Formula, Space group, System, Theory, Calculated largest spacing between adjacent energy levels near the Fermi level [eV], Calculated ε(lowest unoccupied) − ε(highest occupied) [eV], measured
CdZn3O4, Pmn21, "S substituting for O (site 1 of 3), 1 in 16", DD-r²SCANH, 2.554, 2.554, "CdZn3O4 (alloy, P63mc): band gap 2.46 eV (film, near-band-edge luminescence)"
NaBa3NbO6, "R-3c, No. 167", "neutral point defect Ba_{i}, 44-atom cell", HSE, 4.502, 0.000, -